[PET-OMAD-S (machine-learned potential)] Rb4Au7Sn2 [R-3m], +2.25% biaxial strain in the (11-20) plane: volume = 30 Å³ per atom; vs experimental value: unstrained Rb4Au7Sn2 (R-3m): volume 29.88 Å³/atom (diffraction)
[PET-OMAD-S (machine-learned potential)] Zr₄O₇Te [Pmm2], +1.2% [010] uniaxial strain: energy relative to the unstrained cell = 0.983 meV/atom, uniaxial stress, positive in tension = 1.854 GPa